| crystal | symmetry | system | experimental value | functional | remark | calculated band gap [eV] |
|---|---|---|---|---|---|---|
| MoSeTe | C2/m | sheet, 2 layers | - | HSE06@PBE | - | 1.43 |
| scheelite-type PbMoO4 | - | - | - | HSE06@PBE | - | 4.17 |
| Ga2GeSiO7 | Cm | (010) surface, 12.4 Å film | - | HSE06@PBE | - | 4.53 |
| β-GaSe | P63/mmc, hexagonal | - | band gap 2.0 eV | DFT-HSE06 | - | 1.72 |
| MgCdZn2O4 | Amm2, orthorhombic | (010) surface plane, 7.9 Å slab | - | PBE+D3 | doubtful: the gap is so narrow that the bands may be crossed or inverted | 0.04 |
| corundum-type In2O3 | R-3c | (0001) surface, 9.7 Å film | bulk In2O3 (corundum type, R-3c): band gap 3.0 eV (approximate) | HSE06@PBE | - | 2.84 |
| In2AlGaO6 | R3, rhombohedral | - | - | SCAN | - | 2.59 |
| ZrRuSi | P-62m, hexagonal | - | band gap 0 eV (Fe2P type, a metal, no gap) | DFT-PBE | - | 0.00 |